When the dissociation of adsorbed SiH3SiH2 into adsorbed SiH3 and SiH2 on the Si-terminated CoSi2(111) surface is calculated with optB88-vdW//rev-vdW-DF2 (remark: the same calculation in rev-vdW-DF2 missed its lab check; a bond is so stretched that an adsorbate may be little more than its pieces; no saddle was found on the path), the activation energy along the proposed path, from the adsorbed reactant is 0.01 eV.
When the band of the bend of SiH bonded to Ge (mixed with the bend of SiH bonded to three Si; one mode per cell) at the reacting site after the step SiH3* → SiH* + H2(g) (at two bonded surface atoms (Ge-SiH3 and Ge-H)) on otherwise H-saturated Si(110) surface (1.3 nm² surface cell) is calculated with PBEsol (remark: the product may have lower forms), the wave number (harmonic) is 573 cm⁻¹.
In experiments on VNi2 (Immm), a = 2.559, b = 3.549, c = 7.641 Å (diffraction, on the paper's own axes). We ran r2SCAN on Pt2Mo-type VNi2 (Immm) (axes a < b < c) and found that its a-axis lattice constant is 2.502 angstrom, its cell length b is 3.533 angstrom and its lattice parameter c is 7.534 angstrom.
We ran r2SCAN on P on Si's site next to interstitial H in 4H-SiC (P63mc) (in its lowest form at each charge) (remark: the pair may not be bound; not checked against measurements) and found that its minimum principal component of the elastic dipole tensor, charge state +2, Fermi level at the valence band maximum (positive for expansion) is -5.3 eV, its intermediate principal value of the force dipole tensor (elastic dipole, positive for dilation of the crystal) in the +2 charge state, EF at the valence band top is 0.8 eV and its largest eigenvalue of the defect force-dipole tensor at charge +2, with the Fermi level at the valence band edge (positive when the defect expands the lattice) is 5.1 eV.
We ran r2SCAN-D4//ωB97X-D3(BJ) on the gas-phase dissociative electron attachment e⁻ + GeH(vinyl) → Ge(vinyl)⁻ + H (remark: not checked against measurements) and found that its thermodynamic energy threshold E_thr at 0 K is 1.60 eV.
We ran r2SCAN on a Ga atom (bonded to 4 O; 3.04 Å from the defect) at interstitial H (charge +1; as a hydroxyl; nearest metals In at 2.6 Å, Ga at 2.8 Å, In at 2.8 Å, Ga at 3.0 Å and Ga at 3.0 Å) in In-Ga-O in the amorphous phase (In:Ga at. ratio 1:1) (remark: such values missed their lab check; a learned potential made the glass) and found that its NQCC C_Q for Ga-71 is 18.4 MHz and its ηQ is 0.13.
We ran transition-state theory on r2SCAN+rVV10 with RPBE's prefactor on a single adatom of Mo on Co(0001) with one quarter of its top-layer sites taken by Ge (remark: not checked against measurements; functionals disagree on its spin; the added element's arrangement is assumed) and found that its adatom hop rate per path along the easy diffusion direction at 25 °C is 5.1e+06 s⁻¹, its adatom hop rate per path along the easy diffusion direction at 100 °C is 6.9e+07 s⁻¹, its adatom hop rate per path along the easy diffusion direction at 250 °C is 1.4e+09 s⁻¹ and its adatom hop rate per path along the easy diffusion direction at 400 °C is 7.1e+09 s⁻¹.
When Ge–O bond cleavage in GeH2(SiH3)-OH (a cluster model of SiGe) by H3PO4 in aqueous solution (associative pathway, 3 additional explicit waters, etchant concentration 1 mol/L) is calculated with PBE0-D3(BJ)/SMD//B3LYP-D4 (remark: this method missed its lab check; the change with temperature is unreliable), the log10 of the pseudo-first-order Eyring rate constant per bond in s⁻¹ at 80 °C and 1 mol/L etchant is 4.7 and the log10 of the pseudo-first-order Eyring rate constant per bond in s⁻¹ at 160 °C and 1 mol/L etchant is 4.5.
We ran r2SCAN+rVV10 on Mo(CO)6 on amorphous SiO2 bearing 2.1 nm⁻² –OSi(CH3)3 and 2.1 nm⁻² OH (not dissociated, surface concentration 0.69E14 cm-2) (remark: one small patch, and a learned potential made the glass; the surface is metastable, as it has a lower form) and found that its surface deformation energy is 0.03 eV, its molecular deformation energy on adsorption is 0.02 eV, its E_int between the deformed adsorbate and surface is -0.74 eV and its Ec^nl contribution to E_ads is -0.52 eV.
We ran HSE06 ΔSCF on r2SCAN+rVV10 geometries on a C atom (bonded to H and 2 C; one of 5 alike) of intact adsorbed aniline on Ge(100)-p(2×2) (clean, buckled dimers) (areal coverage of 0.78 per square nanometer) (remark: less sure, as electrons probably drifted into a level that the hole pulls down) and found that its C 1s binding energy (referenced to the vacuum level of the adsorbate-free surface, calibrated to one measured line) is 290.01 eV.
When the uptake of one C6H6O2 molecule by [WO2(OH)2(H2O)2](aq) to produce [WO(C6H4O2)(OH)2(H2O)](aq) with loss of 2 H2O (ligand, in any protonation state: catecholate) is calculated with ωB97M-V/SMD//B3LYP-D4 with 12 explicit outer waters (remark: not checked against measurements, and ωB97M-V/SMD's mean absolute error on binding constants is 1.8 log units), the log Keq at 25 °C is 3.6 and the standard free energy of reaction (ΔG°_r, 25 °C) is -20.4 kJ/mol.
We ran PBE0-D3(BJ) on the gas-phase reaction TiCp(OMe)3 + H2O → Ti(OH)(OMe)3 + CpH (remark: not checked against measurements) and found that its ΔH_298K for the reaction is 11.9 kJ/mol and its reaction entropy ΔSr (298 K, 1 bar) is 56 J/(mol K).
We ran LAK on r2SCAN geometries on a Zn atom (bonded to 4 O at 1.91 to 2.24 Å) in amorphous phase of InGaZnO4 (3 K/ps quench) (melt-quench model no. 3, without defects) (remark: such values missed their lab check; a learned potential made the glass; the sign means little, as η is near 1) and found that its zinc-67 quadrupolar coupling C_Q is -32.5 MHz.
When the noncentrosymmetric orthorhombic Pca2₁ polymorph of ZrO2 ((111) thin film under -1% biaxial strain) is calculated with r2SCAN+rVV10, the ECN of Zr is 6.8, the average length of bonds to Zr is 2.140 angstrom, the ECN of O is 3.4 and the average length of bonds to O is 2.139 angstrom.
We ran rev-vdW-DF2 on gaseous Ti(C8H9)(C7H7) (C8H9 has SMILES C=CCc1ccc[cH-]1, C7H7 has SMILES C1=CC=C[CH-]C=C1) (from the crystal with space group P21/c, 4 formula units per primitive cell, hypothetical packing copied from the Zr analogue, an ordered model of a disordered crystal) and found that its dipole moment is 1.74 D and its average Ti-C bond distance is 2.261 angstrom.
As measured, NaPd3H2 (Cmmm) has a = 5.653, b = 8.59, c = 2.82 Å (powder X-ray and neutron diffraction, on the paper's own axes). When NaPd3H2 (Cmmm) (axes c < a < b) is calculated with r2SCAN, the a-axis lattice constant is 5.649 angstrom, the cell length b is 8.589 angstrom and the lattice parameter c is 2.818 angstrom.
We ran HSE06-D3(BJ)//r2SCAN+rVV10 on the reaction [C2H3O2]* + Hf(NMe2)4 → NMe2* + [C2H3O2]Hf(NMe2)3 (Hf(NMe2)4 = tetrakis(dimethylamido)hafnium) at a full inhibitor layer of acetic acid (bound by AcOH + NH2* → C2H3O2* + NH3; 4.3 per nm²) on NH2/NH-terminated amorphous Si3N4 (4.3 NH2/nm², 4.3 NH/nm²) (surface cell area 1.16 nm²) (remark: not checked against measurements; an unconfirmed saddle; its edge-sharing tetrahedra may be unusually reactive; one patch of a glass that a learned potential made; the slab has a lower form) and found that its ETS relative to the separated reactants is 1.01 eV and its energy barrier with respect to the adsorbed state is 1.84 eV.
When gaseous Cu(PF3) (name: (trifluorophosphine)copper) is calculated with ωB97M-V//ωB97X-D3(BJ) (remark: not checked against measurements), the ionisation energy (vertical) is 6.48 eV, the adiabatic ionization energy is 6.35 eV, the electron affinity (vertical) is 0.44 eV, the electron affinity E(optimized neutral) − E(optimized anion) is 1.29 eV and the vertical detachment energy (VDE) of the anion is 1.61 eV.
We ran ωB97M-V//ωB97X-D3(BJ) on gaseous BBr2(NCMe) (name: (acetonitrile)dibromoboron) (remark: not checked against measurements) and found that its electron affinity E(optimized neutral) − E(optimized anion) is 1.74 eV.
When the gas-phase ion-pair formation e⁻ + TaF5(NMe3) → TaF4(NMe3)⁺ + F⁻ + e⁻ is calculated with ωB97M-V//ωB97X-D3(BJ) (remark: not checked against measurements), the thermodynamic energy threshold E_thr at 0 K is 9.05 eV.
We ran RPBE//rev-vdW-DF2 on the dissociation of adsorbed CH2C(CH)OH into adsorbed CH2C(CH)O and H on Pt(111) (remark: not checked against measurements) and found that its ΔE of reaction with adsorbates at infinite separation is 0.13 eV.
When Os2Lu (P63/mmc, No. 194) is calculated with r2SCAN + spin-orbit coupling + Boltzmann transport (remark: the same calculation in r2SCAN missed its lab check; the mean free path is too short for Boltzmann transport to be reliable), the electrical resistivity due to phonon scattering at 373 K, current along a is 199 micro-ohm cm, the ρph along the c axis at 373 K is 88.9 micro-ohm cm and the direction-averaged phonon-limited resistivity at 373 K is 141 micro-ohm cm.
We ran rev-vdW-DF2 on r2SCAN+rVV10 geometries on the reaction Si-O + HF → Si-F + H-O of one molecule with one Si-O bond in amorphous SiOₓ with x = 1.75 (modelled as Si40O70) (at one 1.63 Å bond picked for a low product, with the attacked Si bonded to 4 O, and the leaving O to 2 Si at an angle of 139° to the bond) (remark: the same calculation in r2SCAN+rVV10 missed its lab check on reaction energies; the glass is a bond-switching model) and found that its E(product) − E(empty glass) − E(free molecule) is -0.74 eV.
When iPrOH adsorbed on fluorinated rutile TiO2(110), with 5.2 terminal F and 5.2 bridging F per nm² (coverage 0.87 per nm², intact) is calculated with r2SCAN+rVV10 (remark: the surface is metastable, as it has a lower form), the total Bader charge summed over the adsorbate atoms, net of nuclear charge is 0.18 e and the adsorbate-induced shift of the vacuum level is -1.07 eV.